DFT (LDA) predicts that CsSc₂S₃ (space group P3̄m1) has a modulus of rigidity of 44 GPa and a Young's modulus of elasticity of 109 GPa.
DFT-r2SCAN gives CoNi₃Si₈ (space group Pm3̄m) a mass per unit volume of 4.98 g/cm3, a formation energy ΔE_cp relative to the most competing phases of -18 meV/atom, a cohesive energy per atom of 5.07 eV atom⁻¹ and a N(E_F) of 0.14 per eV per atom.
r2SCANh predicts that CsGdO₂ (space group P6₃/mmc) has a net magnetic moment μ of 0.00 μB per atom.
DFT-r2SCAN gives TaCuGa2 (space group P4/mmm) a mass per unit volume of 10.95 g/cm3, a formation energy ΔE_cp relative to the most competing phases of 41 meV/atom, a cohesive energy per atom of 4.58 eV atom⁻¹ and a N(E_F) of 0.20 per eV per atom.
DFT-r2SCAN gives HfV2O7 (space group P21) an average volume per atom of 14.9 Å³ per atom. In experiments on HfV2O7 (Pa-3), the volume is 16.77 Å³/atom (diffraction).
DFT-r2SCAN gives NaNpO₃ (space group Pnma) a net magnetic moment μ of 0.40 μB per atom.
G0W0 with spin-orbit coupling predicts that Be₂(NH₃)Te₂ (space group Cmc2₁) has a calculated band-gap energy of 3.57 eV.
the study of a defect (r2SCAN, against HSE06's band edges) predicts that substitutional silicon on the phosphorus site (Si_P) in Be₂Ge₂AsP₃ (space group C2) has a formation energy of the defect with the Fermi level at mid-gap, under growth conditions that favour it of 1.54 eV.
DFT-r2SCAN gives Li2Mg27Zn8Hf2O40 (space group P1) a bulk modulus of 164 GPa.
DFT-r2SCAN gives a (102)-oriented ordered Ta₀.₅Nb₀.₅ surface (space group P4/nmm) a workfunction of 4.70 eV.
DFT-r2SCAN gives RaBaWO₅ (space group Pnma) a net magnetic moment μ of 0.00 μB per atom.
DFT-r2SCAN gives NaYSiO₄ (space group Pnma) an E_form of -3.22 eV atom⁻¹.